formula; symmetry; system; functional; remark; result; observed
Hg15Cd16RuO16Se16; P1; -; r²SCAN; -; E_form -0.62 eV atom⁻¹; -
cesium sodium gadolinium chloride double perovskite; -; (111) facet; r²SCAN; -; surface energy 0.24 J m⁻²; -
antifluorite dirubidium selenide; -; (211) facet; r²SCAN; -; surface energy 0.29 J m⁻²; -
K2TlGdI6; C2; -; an estimate of Ce³⁺'s light (PBEsol ΔSCF and a learned potential's force constants); -; "estimated ΔE_Stokes(Ce³⁺) 0.14 eV; estimated PL linewidth of each Ce(III) doublet component at T = 300 K 145 meV"; -
Rh34CS30; Pm-3m; no spin; r²SCAN; -; "mass density 7.54 g cm⁻³; cohesive energy 4.82 eV atom⁻¹; density of states at the Fermi level 0.405 per eV per atom"; -
Y2MnIr3; P63/mmc; neutral vacancy on the Mn sublattice, Mn-rich chemical potentials; r²SCAN; -; formation enthalpy 2.45 eV; -
rock salt magnesium monoxide; -; -; HSE; -; calculated Eg (direct) 6.54 eV; band gap 7.77 eV (reflectance)
Zr6FeAl2; P-62m; -; GGA-PBEsol; -; E_form -0.32 eV atom⁻¹; -
Pr17Dy6SbO36; P1; gap: G0W0; G0W0 from r2SCAN; "may be a smaller cell's indirect gap; 4f levels left out"; calculated smallest direct gap from G₀W₀, neglecting the electron–hole interaction 5.03 eV; -
magnesium metagermanate (MgGeO3); Pbca; Ge-site Al; the study of a defect (r2SCAN, against HSE06's band edges); -; defect formation energy at mid-gap under the most favorable growth conditions 0.90 eV; -
MgZnO2; Pmc21; -; r2SCAN+rVV10; -; incompressibility 139 GPa; -
Pb2SbI; R-3m; -; r2SCAN+rVV10; -; "mass density 7.74 g cm⁻³; ΔE vs. competing phases -24 meV/atom; cohesive energy 2.94 eV atom⁻¹"; -
FeSbS; P21/c; -; HSE; -; calculated Eg (direct) 1.69 eV; -
Hf4VN4; I4/m; (310) surface; r²SCAN; -; workfunction 2.65 eV; -
Pr3Re2O9; P-1; -; r²SCAN; -; E_form -2.81 eV atom⁻¹; -
barium metatantalate (BaTa2O6); P-31m; -; r²SCAN; -; incompressibility 97 GPa; -
Mg17AgAl11; Cm; (110) facet; r²SCAN; -; molecular NH3 adsorption energy (DFT, r2SCAN) -0.90 eV; -
In2SnO5; Pnma; Zn interstitial defect; a hydrogen-like model (on r2SCAN's band mass); a hydrogen-like estimate; "depth of the donor charge transition level from the CBM 0.01 eV; depth of the deepest CTL from the closest band edge 0.04 eV"; -
Ir3Si5; P21/c; Mo on Ir's site; the study of a defect (r2SCAN, against HSE06's band edges); -; defect formation energy at mid-gap under the most favorable growth conditions 1.13 eV; -
Ba2Ir2O7; Imm2; -; r²SCAN; -; "mass density 8.42 g cm⁻³; ΔE vs. competing phases 219 meV/atom; cohesive energy 5.00 eV atom⁻¹; density of states at the Fermi level 0.56 per eV per atom"; -
MgCu5Ga7; Imm2; -; r²SCAN; -; cell volume per atom 14.5 Å³/atom; -
Cs2TaNiSe4; C2/c; -; HSE; -; calculated E_gap 2.44 eV; -
Ni2CrS4; Imma; (001) facet; r²SCAN; -; molecular CH4 adsorption energy (DFT, r2SCAN) -0.09 eV; -
Ca2ZnO3; C2/c; -; HSEsol; -; net spin moment 0.00 μB per atom; -